compound, symmetry, system, theory, remark, cell volume per atom [A^3/atom], lab value
Rh4Ni3, Cm, at 2.5 GPa, SevenNet-0 (machine-learned potential), -, 12.9, -
Ba₃Nb₂SnO₉, "P-3m1, No. 164", -1% biaxial strain in the (10-10) plane, SevenNet-0 (machine-learned potential), -, 14.5, -
Li9BiSb2, Immm, -, r²SCAN, -, 17.9, -
antifluorite Mg2Ge, Fm-3m, +2% uniaxial strain along [001], GGA-PBEsol, -, 21.7, -
BaSrCaPbSe₄, "P-1, No. 2", P-1 order, GGA-PBEsol, doubtful: it relaxed to a cell whose proportions differ from the given one's by over 8%, 29.7, -
Mg₂Hg₃Zn₂Te₇, "R3m, No. 160", -0.75% biaxial strain in the (10-10) plane, SevenNet-0+D3(BJ) (machine-learned potential), -, 32.2, -
NbW₂, "Fd-3m, No. 227", -, PET-MAD-S 1.6 (machine-learned potential), -, 17.3, -
NaAu3VTe4, P-43m, -, SevenNet-0 (machine-learned potential), -, 32.0, -
AlLu2TaO7, Cmcm, -, MACE-MPA-0 (machine-learned potential), -, 12.3, -
NbVF₆, "Fm-3m, No. 225", -, GGA-PBEsol, not the ground state, 15.7, -
Hf8SiC3, R-3m, -, r2SCAN+rVV10, -, 17.7, -
RuMnIr₆, "P4/mmm, No. 123", -, GGA-PBEsol, -, 13.7, -
CrRu₂Rh₆, "C2/m, No. 12", +1.2% biaxial strain in the (001) plane, SevenNet-0 (machine-learned potential), -, 14.2, -
Nb₂CoRu₃, "Cmmm, No. 65", -, PET-OMat-S (machine-learned potential), -, 14.7, -
Au₄Cu₃Zn, "I4/mmm, No. 139", -, r²SCAN, -, 14.8, -
Fe3Ge, Fm-3m, -, GGA-PBEsol, -, 11.2, Fe3Ge (P63/mmc): volume = 12.21 Å³/atom (diffraction)
Na₆AsPS₈, "Pm, No. 6", +2% uniaxial strain along [001], r²SCAN, -, 26.3, -
BaSrCa₂Bi₂O, "I4mm, No. 107", -, r²SCAN, -, 30.3, -
Mg₆Co₂Ag, "P-3m1, No. 164", -, HSE12s, -, 18.9, -
Mn₂FeCo, "Amm2, No. 38", -1% biaxial strain in the (001) plane, MEAM (force field), -, 11.8, -
AuPd₂CoSn₂, "P3m1, No. 156", -, PET-OMat-S (machine-learned potential), -, 17.0, -
BaAg2TlSe4, I-42m, -, r2SCAN+SOC, -, 27.7, -
Ca₄Ag₃Ge, "R-3m, No. 166", at 4.5 GPa, r²SCAN, -, 22.6, -
ordered EuS₀.₅Te₀.₅, "P4/mmm, No. 123", -, GGA-PBEsol, -, 28.2, -